DFT results

Crystal	Space group	System	Method	Remark	top zone-centre optical mode [cm⁻¹]	expt.
PtS	P42/mmc	-1% biaxial strain in the (001) plane	optB88-vdW	without LO-TO splitting	460	-
B20 FeSi	-	+1.6% uniaxial strain along [111]	r²SCAN	without LO-TO splitting	486	unstrained FeSi (cubic B20, P213): highest zone-centre phonon 436 cm⁻¹ (Raman scattering)
SnO2	P42/mnm	on the lattice of TiO2	DFT-LDA	without LO-TO splitting	976	unstrained SnO2 (rutile, P42/mnm): highest zone-centre phonon 776 cm⁻¹ (B2g Raman)
AgRu₃ intermetallic	Pm3̄m, cubic	-	r²SCAN	doubtful; without LO-TO splitting	222	-
wurtzite GaAs	P63mc	-1.5% uniaxial strain along [11-20]	PET-MAD-S 1.6 (machine-learned potential)	without LO-TO splitting	264	GaAs (P63mc): highest zone-centre phonon 267 cm⁻¹ (nanostructure, Raman scattering at room temperature)
GaInN2	P3m1	-	DFT-LDA	without LO-TO splitting	701	-
tungsten oxide WO₃	Pm3̄m, cubic	-0.75% biaxial strain in the (110) plane	SevenNet-0 (machine-learned potential)	without LO-TO splitting	628	-
Au₂ClBr	Amm2, orthorhombic	-	PET-MAD-S 1.6 (machine-learned potential)	without LO-TO splitting	155	-
GaAlN2	R-3m	at 12 GPa	GGA-PBEsol	without LO-TO splitting	725	-
wurtzite InP	-	-	r²SCAN	without LO-TO splitting	332	InP (zinc blende, F-43m): highest zone-centre phonon 302 cm⁻¹ (confocal micro-Raman)
magnesium cadmium sulfide MgCdS₂	P4/mmm, tetragonal	-	GGA-PBEsol	without LO-TO splitting	274	-
L12 Cu₃Au	-	on the lattice of PdCu3	EAM (force field)	without LO-TO splitting	242	-
In₂PAs	P4̄m2, tetragonal	-1.2% biaxial strain in the (001) plane	GGA-PBEsol	without LO-TO splitting	299	-
rubidium scandium iron nitride RbScFeN₂	P4̄m2, tetragonal	-	MACE-MPA-0 (machine-learned potential)	not the ground state; without LO-TO splitting	622	-
potassium lanthanum silicide KLaSi₄	Pmmm, orthorhombic	-	MACE-MPA-0 (machine-learned potential)	without LO-TO splitting	384	-
Al3AsS3	R3m	-	MACE-MPA-0 (machine-learned potential)	without LO-TO splitting	298	-
copper aluminum oxide CuAlO₂	P3m1, trigonal	-	MACE-MPA-0 (machine-learned potential)	without LO-TO splitting	786	CuAlO2 (delafossite, R-3m): highest zone-centre phonon 767 cm⁻¹ (powder, Raman spectroscopy)
w-BN	P63mc	+1.2% uniaxial strain along [1-100]	GGA-PBE	without LO-TO splitting	1104	unstrained BN (hexagonal, AA' stacking, P63/mmc): highest zone-centre phonon 1366 cm⁻¹ (Raman spectroscopy)
V₂Hf₂GeSi	P4mm, tetragonal	-	SevenNet-l3i5 (machine-learned potential)	without LO-TO splitting	342	-
indium fluoride InF₃	R3̄c, rhombohedral	at 15 GPa	r²SCAN	without LO-TO splitting	633	-
wurtzite GaN	P6₃mc, hexagonal	-	GFN1-xTB (tight binding)	without LO-TO splitting	462	highest zone-centre phonon 692 cm⁻¹ (300 K, inelastic x-ray scattering)
GeC	R3̄m, rhombohedral	-	GFN1-xTB (tight binding)	without LO-TO splitting	941	-
tungsten sulfide WS₂	P6₃/mmc, hexagonal	-1.5% uniaxial strain along [1-100]	PBE+D3(BJ)	without LO-TO splitting	441	WS2 (P63/mmc): highest zone-centre phonon 438 cm⁻¹ (at 300 K, by infrared reflectance, on a pressed pellet)
scandium selenide Sc₂Se₃	R3̄m, rhombohedral	-	PET-OMat-S+D3(BJ) (machine-learned potential)	without LO-TO splitting	294	-